Calculated properties

monoclinic ordered Ge₁.₅Si₁.₅N₄ in Pm, (001) plane strained biaxially by +0.75% | DFT (r2SCAN) | mean atomic volume: 11.5 Å3/atom
B2 LaMg, (001) plane strained biaxially by -2% | PET-OMAD-S (machine-learned potential) | mean atomic volume: 30.3 Å3/atom [observed: unstrained LaMg (Pm-3m): volume = 31.29 Å³/atom (diffraction)]
orthorhombic aluminium niobate in Imm2 | DFT-PBEsol | mean atomic volume: 16.8 Å3/atom
orthorhombic Sn₂Ag₃Pd₃ in Pmm2 | PET-OMat-S (machine-learned potential) | mean atomic volume: 17.7 Å3/atom
cubic SnAg in Pm-3m | DFT (r2SCAN) | mean atomic volume: 22.1 Å3/atom
monoclinic SnPb₂Hg in Cm, pressure: 4.5 GPa | DFT-PBEsol | mean atomic volume: 25.5 Å3/atom
tetragonal Al₂GaAs₃ in I-4m2, uniaxial [001] strain of +2% | PBE+D3(BJ) | mean atomic volume: 23.1 Å3/atom
cubic Ru₃LuC in Pm-3m, (110) plane strained biaxially by +2.4% | SevenNet-0 (machine-learned potential) | mean atomic volume: 14.4 Å3/atom
Al3AsSb2 in Imm2 | DFT-PBE (remark: doubtful) | mean atomic volume: 27.9 Å3/atom
rhombohedral ordered W₀.₇₅Mo₀.₂₅ in R-3m, (11-20) plane strained biaxially by +1.2% | EAM (force field) | mean atomic volume: 16.1 Å3/atom
tetragonal Ti₃ZnLa₂O₁₀ in I-4m2 | PET-OMAD-S (machine-learned potential) | mean atomic volume: 12.2 Å3/atom
trigonal ordered In₀.₂₅Ga₀.₇₅Se₀.₇₅S₀.₂₅ in P3m1 | r²SCAN+rVV10 | mean atomic volume: 24.9 Å3/atom